K4Nb2S11 (Pca21): theory against experiment

Volume: experiment: 25.87 Å³/atom (293 K, diffraction) | calculated: r2SCAN+D4 25.84 Å³/atom; r²SCAN 26.45 Å³/atom; MS2 26.65 Å³/atom; GGA-PBE 27.74 Å³/atom; r2SCAN0 26.32 Å³/atom; SCAN 26.04 Å³/atom; GGA-PBEsol 25.51 Å³/atom; HSE 27.22 Å³/atom; optB86b-vdW 25.45 Å³/atom; LDA 23.71 Å³/atom; revPBE 30.33 Å³/atom; PBE0 27.18 Å³/atom; r2SCAN+D3 25.4 Å³/atom; BLYP 30.07 Å³/atom